TiVC (space group R3m); GGA-PBE; density of states N(E) averaged over approximately EF ± 0.2 eV: 0.889 states/eV per atom; average electron speed at the Fermi level: 2.662 10⁵ m/s; GH: 44.33 GPa; E_VRH: 122.3 GPa; C11: 311.2 GPa; C12: 109.9 GPa
Nb3Sb (space group Pm-3n), +2% biaxial strain in the (111) plane, other dimensions held; r²SCAN; density of states N(E) averaged over approximately EF ± 0.2 eV: 0.554 states/eV per atom; strain-induced change in total energy: 17.66 meV atom⁻¹; ⟨σ∥⟩ (tension positive): 7.315 GPa
ordered NiGe0.25Si0.75 (space group R3), -0.5% biaxial strain in the (0001) plane; GGA-PBEsol; density of states N(E) averaged over approximately EF ± 0.2 eV: 0.360 states/eV per atom
Ti3Ni3Ga2B (space group Amm2), +1% biaxial strain in the (001) plane; GGA-PBEsol; density of states N(E) averaged over approximately EF ± 0.2 eV: 0.772 states/eV per atom; strain-induced change in total energy: 1.506 meV atom⁻¹; ⟨σ∥⟩ (tension positive): 1.931 GPa
WMoN (space group P2/m), +1.5% shear strain between [010] and [100]; RPBE; density of states N(E) averaged over approximately EF ± 0.2 eV: 0.574 states/eV per atom; strain-induced change in total energy: 0.857 meV atom⁻¹; shearing stress: 1.479 GPa
VReS4 (space group P-6m2), +3% biaxial strain in the (0001) plane; GGA-PBE; density of states N(E) averaged over approximately EF ± 0.2 eV: 0.904 states/eV per atom
CoPd (space group R-3m); GGA-PBE; density of states N(E) averaged over approximately EF ± 0.2 eV: 1.147 states/eV per atom; average electron speed at the Fermi level: 3.495 10⁵ m/s; spin polarization near EF: -74.54 %; maximum local spin moment: 1.950 μB; ΔE (vs. P-6m2 phase): 8.17 meV atom⁻¹ [observed: Co0.5Pd0.5 (alloy, Fm-3m): ordered moment = 1.97 μB (for Co, magnetic diffuse neutron scattering)]
CsCl-type nickel titanium; r²SCAN; density of states N(E) averaged over approximately EF ± 0.2 eV: 1.250 states/eV per atom; average electron speed at the Fermi level: 3.638 10⁵ m/s
TaCrC2 (space group P4/mmm), on the lattice of TaMoC2; WC; density of states N(E) averaged over approximately EF ± 0.2 eV: 0.489 states/eV per atom; average electron speed at the Fermi level: 3.422 10⁵ m/s; spin polarization near EF: 42.41 %; maximum local spin moment: 2.235 μB
TlGaBi2 (space group P4/mmm), +1.6% uniaxial strain along [100], other dimensions held; GGA-PBE; density of states N(E) averaged over approximately EF ± 0.2 eV: 0.477 states/eV per atom; strain-induced change in total energy: 1.187 meV atom⁻¹; stress along the uniaxial loading direction (positive for tension): 0.795 GPa
ordered Zr0.25Ti0.75Si (space group Pmmm); r²SCAN; density of states N(E) averaged over approximately EF ± 0.2 eV: 0.496 states/eV per atom
NaGaS2 (space group P-6m2); PBE+D3(BJ); density of states N(E) averaged over approximately EF ± 0.2 eV: 0.608 states/eV per atom
Ta2Ga (space group P6_3/mmc); AM05; density of states N(E) averaged over approximately EF ± 0.2 eV: 0.712 states/eV per atom
GeSiCSn (space group R3m); LDA; density of states N(E) averaged over approximately EF ± 0.2 eV: 0.046 states/eV per atom
In2GaAs2Sb (space group P-3m1), -1.6% biaxial strain in the (0001) plane; WC; density of states N(E) averaged over approximately EF ± 0.2 eV: 0.474 states/eV per atom
ordered Zr0.4Ti0.6N (space group I4/mmm), +1.5% biaxial strain in the (001) plane, other dimensions held; revPBE; density of states N(E) averaged over approximately EF ± 0.2 eV: 0.438 states/eV per atom
GaCI (space group P-3m1); rev-vdW-DF2; density of states N(E) averaged over approximately EF ± 0.2 eV: 0.311 states/eV per atom
CoPdSi2 (space group P2_1); GGA-PBE; density of states N(E) averaged over approximately EF ± 0.2 eV: 0.419 states/eV per atom
Mo3SnS8, sheet; LDA; density of states N(E) averaged over approximately EF ± 0.2 eV: 0.448 states/eV per atom
PdPtTe2 (space group P-3m1); GGA-PBE; density of states N(E) averaged over approximately EF ± 0.2 eV: 0.532 states/eV per atom; average electron speed at the Fermi level: 5.612 10⁵ m/s
TiWC2 (space group R-3m); AM05; density of states N(E) averaged over approximately EF ± 0.2 eV: 0.313 states/eV per atom; average electron speed at the Fermi level: 6.005 10⁵ m/s
HgGeNP (space group P-6m2); LDA (remark: doubtful: the k-mesh, or the interpolation on it, may be too coarse); density of states N(E) averaged over approximately EF ± 0.2 eV: 0.859 states/eV per atom; average electron speed at the Fermi level: 3.184 10⁵ m/s
Mg5In (space group P-62m), +1.6% biaxial strain in the (0001) plane; r²SCAN (remark: doubtful); density of states N(E) averaged over approximately EF ± 0.2 eV: 0.402 states/eV per atom
Ba2TaSnO6 (space group P4/mmm), +3.6% biaxial strain in the (001) plane, other dimensions held; GGA-PBEsol; density of states N(E) averaged over approximately EF ± 0.2 eV: 0.096 states/eV per atom; ⟨σ∥⟩ (tension positive): 11.21 GPa